DFT results

monoclinic MgZnCdHgSe4 (Pm) / DFT (PBE) / volume: 27.6 Å³/atom
hexagonal SrPtSb (P-6m2) / DFT (PBEsol) / volume: 26.1 Å³/atom
monoclinic BiSbSTe2 (Cm) / SevenNet-l3i5+D3(BJ) (machine-learned potential) / volume: 29.4 Å³/atom
orthorhombic GePb2SiC3Sn (Pmm2) / MACE-MPA-0 (machine-learned potential) / volume: 18.6 Å³/atom
trigonal Ge2SbAlSe5 (P3m1) / rev-vdW-DF2 / volume: 23.4 Å³/atom
simple cubic Ge / DFT (PBE) / volume: 19.9 Å³/atom [expt.: Ge (Fd-3m): volume = 22.63 Å³/atom (298 K, diffraction)]
monoclinic Li2CoTiO4 (C2/m) / rigid-ion Morse (force field) / volume: 9.3 Å³/atom
trigonal Si3GeSn2 (P3m1) / DFT (PBEsol) / volume: 25.0 Å³/atom
zinc blende CdSe (F-43m) / revPBE / volume: 30.5 Å³/atom [expt.: CdSe (P63mc): volume = 28.05 Å³/atom (diffraction)]
rhombohedral InGa4Sb5 (R3m) / SevenNet-l3i5 (machine-learned potential) / volume: 31.1 Å³/atom
orthorhombic TaFeP (Pnma) / DFT-LDA / volume: 12.1 Å³/atom
orthorhombic WO2 (Fddd) / revPBE / volume: 11.2 Å³/atom [expt.: WO2 (P21/c): volume = 11.09 Å³/atom (diffraction)]
cubic PdSi (P213) / DFT (PBEsol) / volume: 14.0 Å³/atom [expt.: PdSi (Pnma): volume = 14.65 Å³/atom (diffraction)]
MgCdTiSnO6 (R3) / MACE-MPA-0+D3(BJ) (machine-learned potential) / volume: 11.7 Å³/atom
monoclinic In4AlGaAs2Sb4 (Cm) / PET-OMat-S (machine-learned potential) / volume: 31.8 Å³/atom
wurtzite ZnS (P63mc) / DFT (PBEsol) / volume: 19.2 Å³/atom [expt.: volume = 19.81 Å³/atom (diffraction)]
cubic Mg2Sn / DFT (PBEsol) / volume: 25.5 Å³/atom [expt.: volume = 25.73 Å³/atom (diffraction)]
monoclinic YLaSi2O7 (C2) / DFT-LDA / volume: 13.3 Å³/atom
rhombohedral CdZnSnGeO6 (R3) / MACE-MPA-0 (machine-learned potential) / volume: 12.7 Å³/atom
KLaSn2O6 (P4/mmm) / DFT (PBE) / volume: 13.8 Å³/atom
geikielite (MgTiO3) / DFT (PBEsol) / volume: 10.2 Å³/atom [expt.: volume = 10.26 Å³/atom (diffraction)]
rock salt CsCl / PET-MAD-S 1.6 (machine-learned potential) / volume: 42.7 Å³/atom [expt.: volume = 43.24 Å³/atom (diffraction)]
monoclinic TaWS2Te2 (Cm) / rev-vdW-DF2 / volume: 22.0 Å³/atom
cubic Mg3As2P4 (P-43m) / DFT (PBE) / volume: 22.9 Å³/atom
tetragonal LuSi2TaO8 (I-4m2) / DFT (PBE) / volume: 10.9 Å³/atom
L12 Fe3Ni / DFT (PBEsol) / volume: 10.5 Å³/atom
Ge3SnSi2N8 (Pm) / PBEsol+D3 / volume: 12.2 Å³/atom
monoclinic TiNbSi4 (P21/m) / PET-MAD-S 1.6 (machine-learned potential) / volume: 14.4 Å³/atom
monoclinic ZrTiSi2 (P21/m) / PET-MAD-S 1.6 (machine-learned potential) / volume: 16.3 Å³/atom
phi-AgIn2 / DFT (PBE) / volume: 23.4 Å³/atom [expt.: volume = 22.17 Å³/atom (diffraction)]
tetragonal Sr2TiMnO6 (P4/mmm) / SevenNet-l3i5+D3(BJ) (machine-learned potential) (remark: not the ground state) / volume: 11.6 Å³/atom
monoclinic YLaGe2O7 (C2) / DFT (PBEsol) / volume: 14.7 Å³/atom